crystal; symmetry; case; method; result; measured
Ta2MnFe3; P63/mmc; -; r²SCAN; volume 14 Å³/atom; -
C17H16O4S2; C2/c; -; r²SCAN+SOC; "valence spin splitting 0.00 meV; valence spin splitting coefficient α 0.00 eV Å; conduction spin splitting 0.00 meV; conduction spin splitting coefficient α 0.00 eV Å"; -
Mg30 O32 Sr1 Ti1; P4/mmm; -; r²SCAN+U; site moments (Ti) 1.33 μB; -
As1 Ba3 N1; C2/m; -; r²SCAN+rVV10; distance to the next valence band 0.22 eV; -
YCuSnSe3; Cmcm; -; r²SCAN; "gap slope with pressure -23.7 meV/GPa; computed gap slope with log volume 1.24 eV; hydrostatic bulk modulus 52.1 GPa"; -
BiTeI; P63mc; -; r²SCAN+rVV10; "field gradient Vzz (Bi) 4.94 ×10²¹ V/m²; field gradient's asymmetry (Bi) 0.00; quadrupole coupling size (Bi) 50.4 MHz; highest NQR line (Bi) 8.40 MHz; field gradient Vzz (Te) -6.39 ×10²¹ V/m²; field gradient's asymmetry (Te) 0.00"; -
Cs3 O6 Pa1 Sr2; C2/m; -; r²SCAN; "energy above hull 0.0 meV/atom; cohesive energy 5.18 eV/atom; density 6.09 g/cm³; formation energy with spin-orbit coupling -2.763 eV/atom"; -
C8H5NO6; C2/c; -; r²SCAN+rVV10; computed least direct gap 3.57 eV; -
Al1 Ga1 Mg2; P2_1/m; -; r²SCAN; "quadrupole coupling size (Al) 7.44 MHz; highest NQR line (Al) 2.23 MHz"; -
Mg3 O7 Ti2; Cmc2_1; -; r²SCAN; "energy above hull 72 meV/atom; cohesive energy 5.99 eV/atom; density 3.85 g/cm³"; -
VSbSe3; Pnma; -; r²SCAN+rVV10; "energy above hull 0.0 meV/atom; cohesive energy 3.83 eV/atom; density 5.72 g/cm³; formation energy with spin-orbit coupling -0.654 eV/atom"; -
Br3 Cs1 Yb1; Pm-3m; -; r²SCAN+rVV10; "electrons per atom (filled shells, Br 4p) 5.5; band centre from the valence band top (filled shells, Br 4p) -5.30 eV"; -
LaPd4Zn8; I4/mmm; -; r²SCAN; "nearest neighbours (Pd–Zn) 2.59 Å; nearest neighbours (Zn–Zn) 2.59 Å; nearest neighbours (La–Zn) 3.10 Å"; -
Cd2 O6 Po1 Rb2; C2/m; -; r²SCAN shifted to the HSE06 gap; "refractive index at 589 nm (nearly perpendicular to the ab plane) 1.90; refractive index at 589 nm (at 5° from a) 1.98; refractive index at 589 nm (along b) 1.99"; -
Br8 Ce1 Co2; C2/c; -; r²SCAN+U+rVV10; mean spins with what they induce (Co) 3 μB; -
Cs2CdCrCl6; I4/mmm; -; r²SCAN+U+rVV10; "other spins edge below the valence band top 2.24 eV; other spins edge above the conduction band bottom 1.20 eV"; -
Bi2 Na8 Se1; Immm; -; r²SCAN+rVV10; distance to the next valence band 0.19 eV; -
PTO (PbTiO3); Imma; -; HSE06; computed band gap 2.7 eV; -
lithium ammonium monofluorophosphate (NH4LiPO3F); P2_1/c; -; r²SCAN+rVV10; "field gradient Vzz (Li) -0.044 ×10²¹ V/m²; field gradient's asymmetry (Li) 0.90; quadrupole coupling size (Li) 0.043 MHz; highest NQR line (Li) 0.024 MHz; field gradient Vzz (P) 8.16 ×10²¹ V/m²; field gradient's asymmetry (P) 0.13"; -
Ga4 Mg8 Sr1; I4/mmm; -; r²SCAN; "electrons per atom (filled shells, Ga 4s) 1.5; band centre from the Fermi level (filled shells, Ga 4s) -6.21 eV; electrons per atom (filled shells, Ga 4p) 3.3; band centre from the Fermi level (filled shells, Ga 4p) -2.77 eV"; -
As1 Si3 Te4 Y8; R-3m; -; r²SCAN+rVV10; states at the Fermi level 0.17 per eV per atom; -
Au2 Ca1 Sr2; P4/mbm; -; r²SCAN; "quadrupole coupling size (Ca) 1.39 MHz; highest NQR line (Ca) 0.298 MHz"; -
Hf2 Mn3 Si1; C2/m; -; r²SCAN; "states at the Fermi level per eV per atom of its element (Hf 5d) 0.66; states at the Fermi level per eV per atom of its element (Mn 3d) 0.66; states at the Fermi level per eV per atom of its element (Si 3p) 0.15"; -
Li3 Mg2 O6 Os1; C2/m; -; r²SCAN; "electron mass (at 4° from a) 2.0 m_e; electron mass (along b) 18 m_e; electron mass (at 4° from the normal to the ab plane) 18 m_e"; -
Al2 Au4 In1 La1; R-3m; -; r²SCAN; "electrons per atom (filled shells, In 5s) 1.3; band centre from the Fermi level (filled shells, In 5s) -5.49 eV; electrons per atom (filled shells, In 5p) 2.2; band centre from the Fermi level (filled shells, In 5p) -3.56 eV; electrons per atom (filled shells, Al 3p) 2.3; band centre from the Fermi level (filled shells, Al 3p) -3.83 eV"; -
PdTi3Te6; R-3; -; HSE06; computed band gap with spin-orbit coupling 0.00 eV; -
Ag1 La1 Se4 Sn2; P2/m; Mössbauer signal from 119Sn nuclei; r²SCAN+rVV10; mean isomer shift against CaSnO3 or SnO2 3.91 mm/s; -
Au1 Mg8 Zn2; Immm; -; r²SCAN; "colour CIELAB (L*) 91; colour CIELAB (a*) 0.00; colour CIELAB (b*) 0.00; colour CIELAB (C*) 1"; -
HfTiSb; P4/nmm; -; r²SCAN; "unscreened plasma energy of free electrons 3.64 eV; least unscreened plasma energy over polarisations 2.48 eV; lowest plasmon 17.60 eV; sunlight absorbed by an opaque piece 46 %; daylight through a 10 nm film 25 %; width of hyperbolic range 0.00 eV"; -
Ag1 Br5 Cu1 K1; C2/c; -; HSE06; computed least direct gap 0.78 eV; -
Sr2Ag2Sn; P4/mbm; -; r²SCAN; "field gradient Vzz (Sr) -1.34 ×10²¹ V/m²; field gradient's asymmetry (Sr) 0.78; quadrupole coupling size (Sr) 9.89 MHz; highest NQR line (Sr) 1.57 MHz; field gradient Vzz (Ag) 10.7 ×10²¹ V/m²; field gradient's asymmetry (Ag) 0.05"; -
Cs1 I3 Ni1; P6_3/mmc; -; HSE06; "computed least direct gap 2.59 eV; computed band gap with spin-orbit coupling 2.47 eV"; optical gap 1.47 eV (powder, diffuse reflectance)